Simulation summary

r²SCAN0 run on ilmenite lithium niobate finished: computed smallest direct gap = 6.590 eV; vs measured: LiNbO3 (R3c): smallest direct gap 3.9 eV (single crystal, 298 K, direct transition)
PBEsol run on Hf2MoS6, ultrathin sheet finished: work function = 5.70 eV
MACE-MPA-0 (machine-learned potential) run on FePt3Pd2 (Pmmm) (remark: without LO-TO splitting) finished: top optical phonon = 196 cm-1
PBE run on Li6CdCl8 (Fm-3m) finished: shear modulus (Hill average) = 15.59 GPa, Young's modulus (Hill average) = 39.39 GPa, elastic constant C11 = 42.03 GPa, elastic constant C12 = 20.63 GPa, elastic constant C44 = 20.06 GPa
r2SCAN run on ZrPdNi2Si4 (Pm), (001)-plane biaxial strain: +3% finished: volume = 14.4 Å³/atom
LDA run on Au4O3S3 (C2), +3% (001) biaxial strain, out-of-plane dimension fixed (remark: doubtful: the gap is so narrow that the bands may be crossed or inverted) finished: computed band gap = 0.14 eV
PBE run on SnReSe4 (P-6m2) (remark: doubtful: it includes the strain energy of another functional's geometry) finished: energy of formation = 0.02 eV/atom
PET-MAD-S 1.6 (machine-learned potential) run on PdZn (Pm-3m), on the lattice of AuZn (remark: without LO-TO splitting) finished: top optical phonon = 136 cm-1
SCAN run on ZrMoC2 (R-3m), cell parameters taken from ZrNbC2 finished: density of states within about 0.2 eV of the Fermi level = 0.315 states/eV per atom, mean Fermi velocity = 5.019 10⁵ m/s
PBE run on B2 cobalt monosilicide (remark: without LO-TO splitting) finished: top optical phonon = 265 cm-1; vs measured: CoSi (P213): highest zone-centre phonon 420 cm⁻¹ (single crystal, infrared reflectivity)
PBE run on Al2AsSb (R3m), +0.8% biaxial strain in the (10-10) plane finished: energy relative to the unstrained cell = 1.258 meV/atom, mean in-plane stress, positive in tension = 0.938 GPa
PBEsol run on delafossite ScCuO2 (R-3m), +1.5% shear strain between [11-20] and [1-100] (remark: doubtful) finished: mean electron mass = 0.65 m_e
HSE06@PBE run on lead zirconate (Amm2), (100)-plane biaxial strain: -3% finished: computed smallest direct gap = 3.720 eV
GW (G₀W₀@LDA) run on rutile-type silica, +2.25% [001]/[110] shear strain finished: computed band gap = 8.25 eV; vs measured: unstrained SiO2 (P42/mnm): optical gap 8.75 eV (single crystal, 290 K, optical absorption threshold)
PBEsol run on Tl2Ga2SbBi3 (Pm), -3.6% biaxial strain in the (001) plane, other dimensions held (remark: doubtful) finished: energy relative to the unstrained cell = 25.66 meV/atom
r2SCAN run on WFe2Al (Fm-3m) (remark: not the ground state) finished: density of states within about 0.2 eV of the Fermi level = 0.693 states/eV per atom, mean Fermi velocity = 1.979 10⁵ m/s, spin polarisation near the Fermi level = 93.38 %, largest spin moment on one atom = 0.677 μB
PBE run on TiFe3Co2 (Cmmm), -3% (010) biaxial strain, out-of-plane dimension fixed (remark: doubtful) finished: computed band gap = 0.00 eV
PBEsol run on ordered Ge0.5Si0.5C (P3m1), (0001)-plane biaxial strain: -1% finished: lowest optical phonon at the zone centre (negative if imaginary) = 132.2 cm⁻¹, mean electronic relative permittivity = 7.506
r2SCAN run on LaIr3GeSi (P6/mmm) (remark: doubtful: it includes the strain energy of another functional's geometry) finished: energy of formation = -0.89 eV/atom
PBEsol run on rock-salt MgS (Fm-3m) finished: bulk modulus = 79 GPa; vs measured: bulk modulus 78.9 GPa
r2SCAN run on PtCo3CuAl3 (P4mm) (remark: doubtful: it includes the strain energy of another functional's geometry) finished: energy of formation = -0.46 eV/atom
PBEsol run on ordered Ge0.25Si0.75O2 (C2/m), uniaxially strained by -1% along [001] finished: volume = 8.3 Å³/atom
PBEsol run on RuIrGeSi (P4mm), (001)-plane biaxial strain: -1% finished: volume = 13.3 Å³/atom
PBEsol run on ZrS2 (I41/amd) finished: computed smallest direct gap = 0.781 eV
PBE run on La3PbN (Pm-3m), at a pressure of 1 GPa finished: lowest optical phonon at the zone centre (negative if imaginary) = 74.75 cm⁻¹
PBE run on ordered Ga1.5Al0.5O3 (Cm), uniaxially strained by -0.8% along [010] finished: hole mass (harmonic mean over directions) = 3.342 m_e, energy relative to the unstrained cell = 0.633 meV/atom, uniaxial stress, positive in tension = -2.190 GPa
WC run on antifluorite lithium oxide finished: computed band gap = 4.90 eV; vs measured: band gap 8.0 eV
PBE+SOC run on Sc2Se2Te, sheet finished: electron affinity = 4.59 eV
PBEsol run on silicon carbide (Cm) finished: volume = 10.4 Å³/atom; vs measured: SiC (27-layer polytype, R3m): volume 10.34 Å³/atom (diffraction)
SevenNet-0 (machine-learned potential) run on In6Se7 (P21/m) finished: volume = 27.1 Å³/atom; vs measured: In6Se7 (P21): volume 25.55 Å³/atom (diffraction)
AM05 run on Co3Ni3Cd2N2 (Pmmm), uniaxially strained by +4.5% along [100] finished: net moment = 0.33 μB/atom
PBE+D3(BJ) run on V2SSe2 (P-3m1), at a pressure of 3 GPa finished: volume = 17.6 Å³/atom